Computed values

| Crystal | Space group | Case | experimental value | Functional | Remark | Theoretical minimum direct band gap [eV] |
|---|---|---|---|---|---|---|
| orthorhombic magnesium mercury zinc sulfide MgHgZnS3 | Imm2 | (010)-oriented surface, 6.0 Å thick | - | HSEsol | - | 2.560 |
| monoclinic TlNbOBr4 | C2 | two-dimensional crystal, 1 monolayer | - | r2SCAN+rVV10 | - | 1.803 |
| orthorhombic CdHg2STe2 | Imm2 | (100)-oriented surface, 11.2 Å thick | - | HISS+SOC | - | 1.285 |
| orthorhombic Cu2GeSe2Te | Imm2 | (010)-oriented surface, 11.9 Å thick | - | HSE | - | 0.860 |
| α-cristobalite SiO2 | - | (001)-oriented surface, 7.0 Å thick | bulk SiO2 (P42/mnm): optical gap = 8.75 eV (single crystal, 290 K, optical absorption threshold) | HSE | - | 5.416 |
| monoclinic Sn5S6Se4 | C2/m | two-dimensional crystal, 1 monolayer | bulk SnS1.2Se0.8 (alloy, P-3m1): optical gap = 1.71 eV (300 K, piezoreflectance) | rVV10 | - | 0.841 |
| GaAl4N5 | I-4 | - | - | HSE | - | 4.974 |
| orthorhombic CoGeTe | Pbca | - | band gap = 0.6 eV (orthorhombic, approximate) | HSE | - | 0.871 |
| orthorhombic barium sulfide BaS3 | Aea2 | (010)-oriented surface, 8.6 Å thick | BaS3 (P-421m): optical gap = 2.6 eV (give or take 0.1, at room temperature, from a Tauc plot of transmittance, on a polycrystalline film) | HISS+SOC | - | 3.083 |
| Zn2WO4 | C2/c | (001) surface, 6.5 Å film | - | HSE | doubtful: the cells may differ in a second way, such as a distortion that only some of them made, so their differences needn't come from the stated change | 2.754 |
| orthorhombic cadmium mercury zinc selenide CdHg3ZnSe5 | Imm2 | (100)-oriented surface, 8.5 Å thick | - | HISS | - | 1.812 |
| orthorhombic calcium indium nitride Ca3InN3 | Cmcm | - | - | r2SCAN+rVV10 | - | 0.413 |